Simulation summary

Formula & Space group & Case & Functional & Result & measured \\
\hline
gamma-Si3N4 & - & - & PBE & a 7.788 Å; mass density 3.946 g/cm3; mean nearest-neighbour (NN) spacing 1.816 Å & a = 7.738 Å (cubic spinel (gamma), powder, quoted from earlier experiment), density = 4 g/cm³ (γ) \\
ordered ScGa0.5Al0.5O3 & No. 146 & - & PBEsol & a 5.100 Å; c 13.72 Å; mass density 4.556 g/cm3; mean nearest-neighbour (NN) spacing 1.945 Å; shortest Ga–neighbor distance in the first coordination shell 1.949 Å; distance from Ga to its farthest first-shell neighbor 2.083 Å & - \\
HfTiCN & No. 123 & -2% biaxial strain in the (001) plane & PBEsol & a 3.045 Å; c 4.490 Å; mass density 10.07 g/cm3; mean nearest-neighbour (NN) spacing 2.153 Å; shortest C–neighbor distance in the first coordination shell 2.153 Å; distance from C to its farthest first-shell neighbor 2.245 Å & - \\
ordered Ba0.5Ca0.5NbO3 & No. 123 & -3% biaxial strain in the (001) plane & PBEsol & a 3.911 Å; c 8.207 Å; mass density 6.074 g/cm3; mean nearest-neighbour (NN) spacing 2.137 Å; shortest Nb–neighbor distance in the first coordination shell 1.956 Å; distance from Nb to its farthest first-shell neighbor 2.105 Å & - \\
Sr2MgTeO6 & No. 123 & - & r2SCAN & a 3.955 Å; c 8.276 Å; mass density 5.429 g/cm3; mean nearest-neighbour (NN) spacing 2.056 Å; shortest Mg–neighbor distance in the first coordination shell 1.977 Å; distance from Mg to its farthest first-shell neighbor 1.977 Å & - \\
In2GeSiO7 & No. 8 & -1% uniaxial strain along [010] & PBEsol & a 6.622 Å; lattice parameter b 8.683 Å; c 4.864 Å; mass density 5.368 g/cm3; mean nearest-neighbour (NN) spacing 1.762 Å; shortest Si–neighbor distance in the first coordination shell 1.614 Å & - \\
ordered TlAlS0.5Se1.5 & No. 156 & -2.4% uniaxial strain along [1-100] & PBE+D3(BJ) & a 3.805 Å; c 16.24 Å; mass density 5.875 g/cm3; mean nearest-neighbour (NN) spacing 2.540 Å; shortest Al–neighbor distance in the first coordination shell 2.455 Å; distance from Al to its farthest first-shell neighbor 2.640 Å & - \\
Ga3NPAs & No. 156 & +1.2% biaxial strain in the (11-20) plane & PBE & a 3.768 Å; c 9.344 Å; mass density 4.809 g/cm3; mean nearest-neighbour (NN) spacing 2.212 Å; shortest N–neighbor distance in the first coordination shell 1.984 Å; distance from N to its farthest first-shell neighbor 2.292 Å & - \\
Cu3Ru5 & No. 229 & at 6 GPa & PBEsol & a 5.866 Å; mass density 11.45 g/cm3; mean nearest-neighbour (NN) spacing 2.540 Å; shortest Ru–neighbor distance in the first coordination shell 2.540 Å; distance from Ru to its farthest first-shell neighbor 2.540 Å; relative change in volume ΔV/V0 -2.189 % & - \\
AlRbO2 & No. 227 & -1.6% biaxial strain in the (111) plane & PBEsol & a 8.013 Å; mass density 3.732 g/cm3; mean nearest-neighbour (NN) spacing 2.125 Å; shortest Al–neighbor distance in the first coordination shell 1.730 Å; distance from Al to its farthest first-shell neighbor 1.749 Å; lattice strain perpendicular to the (111) planes 0.856 % & unstrained AlRbO2 (Fd-3m): a = 7.91 Å (diffraction) \\
ordered Mg0.5Zn0.5O & No. 156 & at 15 GPa & PBE & a 3.219 Å; c 4.947 Å; mass density 4.552 g/cm3; mean nearest-neighbour (NN) spacing 1.931 Å; shortest Mg–neighbor distance in the first coordination shell 1.920 Å; distance from Mg to its farthest first-shell neighbor 1.942 Å & - \\
VWO4 & No. 65 & -1% biaxial strain in the (001) plane & LDA & a 6.517 Å; lattice parameter b 6.654 Å; c 2.729 Å; mass density 8.386 g/cm3; mean nearest-neighbour (NN) spacing 1.900 Å; shortest V–neighbor distance in the first coordination shell 1.886 Å & - \\
AgSbNb2O7 & No. 119 & at 2.5 GPa & PBEsol & a 3.842 Å; c 20.75 Å; mass density 5.718 g/cm3; mean nearest-neighbour (NN) spacing 2.010 Å; Sb-site bond length averaged over the 12 nearest neighbours 2.647 Å & - \\
Nd2O2Se & No. 164 & -1% biaxial strain in the (0001) plane & PBE & a 3.953 Å; c 7.051 Å; mass density 6.952 g/cm3; mean nearest-neighbour (NN) spacing 2.491 Å; shortest O–neighbor distance in the first coordination shell 2.347 Å; distance from O to its farthest first-shell neighbor 2.362 Å & unstrained Nd2O2Se (hexagonal La2O3 type, P-3m1): a = 3.975, c = 6.985 Å \\
ordered AlAs0.5Sb0.5 & No. 123 & - & r2SCAN & a 3.915 Å; c 5.493 Å; mass density 4.944 g/cm3; mean nearest-neighbour (NN) spacing 2.746 Å; shortest As–neighbor distance in the first coordination shell 2.746 Å; distance from As to its farthest first-shell neighbor 2.768 Å & - \\
SnCoMnY6 & No. 71 & - & PBE & a 9.499 Å; lattice parameter b 9.574 Å; c 10.18 Å & - \\